DFT results

cubic strontium fluoride, 8 GPa by PBE+D4 => cell volume per atom 15.1 Å3/atom; vs observed: SrF2 (Fm-3m) at ambient pressure: volume 15.54 Å³/atom (diffraction)
AuAg2Sn3 in Cmmm by PET-OMat-S (machine-learned potential) => cell volume per atom 22.5 Å3/atom
Heusler Au₂InTb by LDA => N(E) within ~0.2 eV of E$_{F}$ 2.470 states/eV per atom, average band velocity magnitude at E$_{F}$ 1.502 10⁵ m/s, near-E$_{F}$ spin polarization -82.50 %, maximum site-projected spin moment 5.838 μ_B
GaBCO, sheet, on the lattice of AlBCO by PBEsol (remark: doubtful) => E$_{vac}$ − E$_{VBM}$ 6.07 eV
orthorhombic GeSi$_{2}$O$_{6}$ in C222, no. 21, using the SnSi$_{2}$O$_{6}$ cell parameters by LDA => calculated direct gap E$_{g}$,dir 3.902 eV
trigonal ordered CdS$_{0.5}$Se$_{0.5}$ in P3m1, no. 156 by r2SCAN => formation energy -0.77 eV/atom
tetragonal MgRuSn$_{4}$ in I4/mcm, no. 140 by SevenNet-l3i5 (machine-learned potential) => formation energy -0.20 eV/atom
rhombohedral magnesium titanate (MgTiO$_{3}$) in R$\bar{3}$, no. 148, using the MgSiO$_{3}$ cell parameters by PBEsol => bulk elastic modulus 313 GPa; vs observed: MgTiO3 (R-3): bulk modulus 161 GPa (single crystal, high-pressure single-crystal X-ray diffraction)
orthorhombic ordered LaCl$_{1.5}$I$_{1.5}$ in Amm2, no. 38, +0.75% uniaxial strain parallel to [100] by MACE-MPA-0+D3(BJ) (machine-learned potential) => strain energy 0.251 meV/atom, uniaxial normal stress (compression negative) 0.329 GPa
Hf2WMo2C5 in R-3m, -3% biaxial strain in the (0001) plane by PBE => N(E) within ~0.2 eV of E$_{F}$ 0.466 states/eV per atom
tetragonal sodium disilicate (Na$_{2}$Si$_{2}$O$_{5}$) in P4/mmm, no. 123, (100)-plane biaxial strain: +1%, cell clamped out of plane by HSEsol => calculated direct gap E$_{g}$,dir 4.207 eV
CaCdF4 in P4/mmm, on the lattice of CaMgF4 by PBE => lowest zone-center optical phonon frequency (negative if imaginary) 152.7 1/cm, ε$_{∞}$ (isotropic average) 2.544, polarization-averaged long-wavelength refractive index 1.595, double refraction (n$_{e}$ − n$_{o}$) 0.006
21R-silicon carbide, -3% uniaxial strain parallel to [1$\bar{1}$00] by MACE-MPA-0 (machine-learned potential) => cell volume per atom 10.4 Å3/atom; vs observed: unstrained SiC (P3m1): volume 10.34 Å³/atom (diffraction)
cubic Hf$_{4}$C$_{3}$N in Pm$\bar{3}$m, no. 221 by PBE => cell volume per atom 12.3 Å3/atom
tetragonal tungsten diarsenide (WAs$_{2}$) in I4/mmm, no. 139 by MS2 => cell volume per atom 17.8 Å3/atom
orthorhombic Ga$_{4}$NPAs$_{2}$ in Pmm2, no. 25 by r2SCAN+rVV10 => N(E) within ~0.2 eV of E$_{F}$ 0.164 states/eV per atom
Ge9Si in R3m, +3% biaxial strain in the (10-10) plane by PBE => cell volume per atom 24.5 Å3/atom
monoclinic CuWSe$_{4}$ in P2/m, no. 10 by PET-OMat-S (machine-learned potential) (remark: doubtful: it includes the strain energy of another functional's geometry) => formation energy -0.14 eV/atom
orthorhombic AlB$_{3}$N$_{4}$ in Imm2, no. 44 by rVV10 => cell volume per atom 10.3 Å3/atom
tetragonal BaAl$_{4}$ in I4/mmm, no. 139, 2 GPa by WC => N(E) within ~0.2 eV of E$_{F}$ 0.275 states/eV per atom
tetragonal ordered Ba$_{0.5}$Sr$_{0.5}$TiO$_{3}$ in P4/mmm, no. 123, -1.5% uniaxial strain parallel to [001] by PET-OMat-S (machine-learned potential) => strain energy 2.248 meV/atom, uniaxial normal stress (compression negative) -3.847 GPa
SnSiO4 in C2221, +1% biaxial strain in the (001) plane by PBEsol => lattice parameter a 7.259 Å, unit cell dimension b 7.284 Å, lattice constant c 7.446 Å, ρ 3.556 g/cm³, nearest-neighbor distance averaged over all atoms 1.693 Å, d$_{min}$(O–first shell) 1.643 Å
TiMn$_{2}$ Laves phase by MACE-MPA-0 (machine-learned potential) => cell volume per atom 12.7 Å3/atom; vs observed: volume 13.38 Å³/atom (diffraction)
cubic ordered BaZr$_{0.5}$Ti$_{0.5}$O$_{3}$ in Fm$\bar{3}$m, no. 225 by HSE06 => calculated band-gap energy 3.71 eV; vs observed: BaZr0.5Ti0.5O3 (alloy, Pm-3m): band gap 3.3 eV (diffuse reflectance)